Calculated properties

In3Ga3Sb2P4 (Cm) by PET-OMat-S+D3(BJ) (machine-learned potential) => B_0 60 GPa
LiYRhAs (F-43m) by PET-MAD-S 1.6 (machine-learned potential) => B_0 102 GPa
Mn3CoB2 (Fmm2) by SevenNet-0 (machine-learned potential) => B_0 214 GPa
Ba2Sr2Zn (P4/mmm) by PET-OMat-S (machine-learned potential) => B_0 13 GPa
InLaYAl (F-43m) by PBEsol => B_0 60 GPa
HfNbVN3 (Cm) by PBEsol => B_0 300 GPa
Hf2VSe4Te2 (P3m1) by rVV10 => B_0 33 GPa
Ge2SnS2Se (P3m1) by r2SCAN (remark: doubtful: it relaxed to a cell whose proportions differ from the given one's by over 8%) => B_0 26 GPa
Zr2TiSe3Te3 (P3m1) by r2SCAN+rVV10 => B_0 31 GPa
CaNiSi (P4/nmm) by HSE06 => B_0 64 GPa
W2Mo4C5Si (P3m1) by PET-OMat-S (machine-learned potential) => B_0 316 GPa
TiMo2TaSi4 (Pmm2) by PBEsol => B_0 189 GPa
TaNb6Au (Pm-3) by HSE06 => B_0 195 GPa
magnesium hexafluoroantimonate (MgSb2F12) (P-1) by PET-MAD-S 1.6+D3(BJ) (machine-learned potential) => B_0 25 GPa
KNa2P (Pmmn) by PBEsol => B_0 17 GPa
lanthanum niobate (LaNbO4) (P2/c) by PBEsol => B_0 147 GPa; vs expt.: LaNbO4 (C2/c): bulk modulus 111 GPa (high-pressure study to 3.3 GPa)
Li2MgIr3Ni3Ga3 (Imm2) by PBEsol => B_0 171 GPa
Ca2ScTaO6 (P4/mmm) by SevenNet-0 (machine-learned potential) => B_0 149 GPa
HfTi2GeC4 (P3m1) by SevenNet-0 (machine-learned potential) (remark: doubtful: it relaxed to a cell whose proportions differ from the given one's by over 8%) => B_0 122 GPa
SnGe2S6 (C2/c) by PBEsol => B_0 20 GPa
AuInSn (F-43m) by PET-OMAD-S (machine-learned potential) => B_0 67 GPa
Nb3MoW2Ru3Ni3 (P-1) by SevenNet-l3i5 (machine-learned potential) (remark: doubtful: it relaxed to a cell whose proportions differ from the given one's by over 8%) => B_0 213 GPa
B2CTe (I-42d) by PBEsol => B_0 175 GPa
Nb3MoCN2 (Imm2) by PBEsol => B_0 302 GPa
CaB2C2 (Pnnm) by PET-OMAD-S (machine-learned potential) => B_0 116 GPa
Cd3ZnTe4 (Pm) by PET-OMAD-S+D3(BJ) (machine-learned potential) => B_0 47 GPa
Mg2Hg3STe4 (R3m) by PET-OMat-S (machine-learned potential) => B_0 35 GPa
Al2PNbO8 (Cmmm) by SevenNet-l3i5 (machine-learned potential) => B_0 205 GPa
GaAlS2Se (Cm) by SG4 => B_0 32 GPa
K2ZrRuO6 (Fm-3m) by PBEsol => B_0 170 GPa
TiVInC (P63mc) by PBEsol => B_0 141 GPa
TaNbVN3 (P-6) by PBEsol => B_0 304 GPa